Compound	Symmetry	Theory	Remark	Result	expt.
PbF2	P-62m, No. 189	HSE06	-	computed Eg (direct) 4.45 eV	PbF2 (Fm-3m): band gap = 5.84 eV (298 K, reflectance)
MgZrN2	P-6m2, No. 187	HSE06	-	computed Eg (direct) 2.03 eV	-
MgGeN2	Pmc2_1, No. 26	r2SCAN+rVV10	-	computed Eg (direct) 2.58 eV	MgGeN2 (Pna21): band gap = 4.28 eV (film, optical transmittance)
Cu2Ga2Te3S	Pc, No. 7	HSE06	-	computed Eg (direct) 1.61 eV	-
Na3TlF6	P-31c, No. 163	HSE06	-	computed Eg (direct) 5.60 eV	-
HfGeTe4	Cmc2_1, No. 36	HSE06+D3	-	computed Eg (direct) 0.65 eV; ρ 7.76 g/cm^3; energy relative to competing phases -25 meV atom⁻¹	density = 7.35 g/cm³ (orthorhombic, 113 K, X-ray density)
NaMgAs	P4/nmm, No. 129	HSE06	-	computed Eg (direct) 1.78 eV	-
CsTl(NO3)2	R3m, No. 160	HSE06	-	computed Eg (direct) 5.00 eV	-
ErScWO6	P312	HSE06	4f levels left out	computed Eg (direct) 5.00 eV	-
NaTaO3	R3c, No. 161	r2SCAN	-	computed Eg (direct) 3.42 eV	NaTaO3 (orthorhombic perovskite, Pnma): band gap = 4.0 eV
Bi2TeS2	R3m, No. 160	HSE06+D3	-	computed Eg (direct) 1.08 eV; ρ 7.38 g/cm^3; energy relative to competing phases 27 meV atom⁻¹	-
Bi4SnTe7	P-3m1, No. 164	HSE06	-	computed Eg (direct) 0.81 eV	-
ZrRhBi	F-43m	HSE06	-	computed Eg (direct) 1.79 eV	-
Mg3TeO6	R3	HSE06	-	computed Eg (direct) 5.15 eV	-
BaGaGeH	P3m1, No. 156	HSE06	-	computed Eg (direct) 0.95 eV	-
orthorhombic NaBF4	-	HSE06	-	computed Eg (direct) 10.80 eV	-